Calculated properties

orthorhombic Fe₂CoPdB₂ (Pma2, No. 28), on the lattice of Fe2CoNiB2 / DFT-PBEsol / mean nearest-neighbour distance: 2.087 Å / mean Pd-site bond distance (CN = 15): 2.482 Å
orthorhombic Cd₃Zn₄O₇ (Imm2, No. 44) / SevenNet-0 (machine-learned potential) / incompressibility: 114 GPa
cubic ordered GaAs₀.₇₅P₀.₂₅ (P4̄3m, No. 215) / DFT-PBE / a: 5.688 Å / mass per unit volume: 4.824 g/cc / mean nearest-neighbour distance: 2.440 Å
rhombohedral Fe₂OS (R3̄m, No. 166) / DFT-PBEsol (remark: not the ground state) / volume: 11.4 Å^3/atom
orthorhombic HfZr₂TiO₈ (Pmm2, No. 25) / RPBE (remark: doubtful: it includes the strain energy of another functional's geometry) / formation enthalpy: -3.23 eV/atom
cubic LaFeSe₃ (Pm3̄m, No. 221) / SCAN / magnetic moment per atom: 0.68 μB/atom
Ru11Mo (Pmm2) / DFT-PBE / volume: 13.9 Å^3/atom
tetragonal barium titanium oxide, +2.4% biaxial strain in the (110) plane / rigid-ion Morse (force field) (remark: doubtful) / volume: 13.3 Å^3/atom; vs measured: unstrained BaTiO3 (P4mm): volume 12.86 Å³/atom (diffraction)
trigonal Au₃Ag₃In₂Sn (P3m1, No. 156) / DFT-PBE / density of states within about 0.2 eV of the Fermi energy: 0.369 states/eV per atom
tetragonal Cd₂HgBr₃I₃ (I4̄m2, No. 119), at 1 GPa / PBE+D3(BJ) / a: 4.867 Å / unit-cell parameter c: 24.18 Å / mass per unit volume: 6.065 g/cc / mean nearest-neighbour distance: 2.891 Å / minimum first-shell distance around Br: 2.839 Å / longest Br–X distance (X = first-shell neighbor): 3.441 Å
trigonal TaWGe (P3m1, No. 156) / DFT-PBE / volume: 17.6 Å^3/atom
orthorhombic SrAl₂TiO₆ (Imm2, No. 44), -2% biaxial strain in the (010) plane / MACE-MPA-0 (machine-learned potential) / strain energy: 8.587 meV atom⁻¹ / mean in-plane normal stress in the tension-positive convention: -6.734 GPa